According to DFT-PBE, TiO2 (space group Pnma) (+2.25% shear strain between [100] and [001]) has an energy relative to the unstrained cell of 0.534 meV/atom and a shear stress of 0.525 GPa.

According to DFT (LDA), Cd$_{4}$HgS$_{5}$ (space group Imm2) ((001) plane strained biaxially by +2%) has a volume of 25 Å³ per atom.

At the PBEsol+D3(BJ) level, indium monotelluride (InTe) (space group P6$_{3}$/mmc) shows a computed band gap of 0.2 eV. Experiment gives InTe (P63/mmc) a band gap of 2.1 eV (film, 1 layer, scanning tunnelling spectroscopy).

According to MACE-MPA-0 (machine-learned potential), Lu2GaScO6 (space group P-6m2) has a formation energy of -3.3 eV per atom.